{"formula": "tetragonal SrMgTi2O6", "sg": "I4mm", "xc": "PBE", "E_form [eV atom⁻¹]": -2.96}
{"formula": "orthorhombic ordered Sc0.5Al0.5N", "sg": "Pmmn", "case": "constrained to the ScTiN2 lattice", "xc": "PBE", "average nearest-neighbor distance ⟨dNN⟩ [angstrom]": 2.122, "mean Al-site bond distance (CN = 6) [angstrom]": 2.138}
{"formula": "orthorhombic PdNiGeSi", "sg": "Pmm2", "case": "external pressure of 3 GPa", "xc": "PBE", "longest Pd–X distance (X = first-shell neighbor) [angstrom]": 2.837, "ΔV/V [%]": -2.069}
{"formula": "tetradymite-type Sb2SeTe2", "xc": "LDA", "E_form [eV atom⁻¹]": -0.18}
{"formula": "SrHfTe6", "case": "atomically thin sheet, in-plane εxx = εyy = +2%", "xc": "PBEsol", "average DOS within approximately ±0.2 eV of the Fermi level [states/eV per atom]": 0.422, "E(ε) − E(0) [meV/atom]": 10.71, "mean in-plane 2D stress (positive = tensile) [N/m]": 3.472}
{"formula": "monoclinic Zn2HgSn", "sg": "Cm", "xc": "PBEsol", "remark": "doubtful", "average Fermi velocity [10⁵ m/s]": 9.594}
{"formula": "orthorhombic BaSnZr2O6", "sg": "Pmm2", "case": "-3.6% (010) biaxial strain, out-of-plane dimension fixed", "xc": "PBE", "average in-plane stress (σxx + σyy)/2 (tensile > 0) [GPa]": -12.94}
{"formula": "WMo2S4TeSe", "case": "atomically thin sheet, in-plane εxx = εyy = +1.5%", "xc": "GFN1-xTB (tight binding)", "E(ε) − E(0) [meV/atom]": 4.322, "mean in-plane 2D stress (positive = tensile) [N/m]": 1.448}
{"formula": "Rb2AgTaS4", "sg": "Fddd", "xc": "PBEsol", "atomic volume [Å³ per atom]": 28.8, "experiment": "volume 29.64 Å³/atom (diffraction)"}
{"formula": "monoclinic Co3NiGeSi3", "sg": "Pm", "xc": "r²SCAN", "atomic volume [Å³ per atom]": 11.9}
{"formula": "rhombohedral ordered Ge0.25Si0.75", "sg": "R3m", "case": "uniaxial [0001] strain of -2.4%", "xc": "PBEsol", "E(ε) − E(0) [meV/atom]": 6.478, "applied uniaxial stress (σ > 0 for tension) [GPa]": -4.134}
{"formula": "monoclinic Mo3Ru3Al5", "sg": "Cm", "case": "-2.4% equibiaxial strain in (001)", "xc": "PBE", "average DOS within approximately ±0.4 eV of the Fermi level [states/eV per atom]": 0.704}
{"formula": "rock-salt LaTe", "sg": "Fm-3m", "xc": "PBE", "average nearest-neighbor distance ⟨dNN⟩ [angstrom]": 3.242, "cell parameter a [angstrom]": 6.484, "mean La-site bond distance (CN = 6) [angstrom]": 3.242, "experiment": "a = 6.42 Å (NaCl structure, X-ray powder diffraction)"}
{"formula": "monoclinic ordered Sn0.5Si0.5O2", "sg": "P2_1/c", "case": "uniaxial [100] strain of +1%", "xc": "HSE06@PBE", "calculated VBM–CBM gap [eV]": 3.93}
{"formula": "rhombohedral Eu2Mn12Co5", "sg": "R-3m", "xc": "PBE+U", "magnetic moment [μB/atom]": 0.14}
{"formula": "tetragonal ScAg4", "sg": "I4/m", "case": "external pressure of 8 GPa", "xc": "PBEsol", "atomic volume [Å³ per atom]": 16.2, "experiment": "ScAg4 (I4/m) at ambient pressure: volume 17.58 Å³/atom (diffraction)"}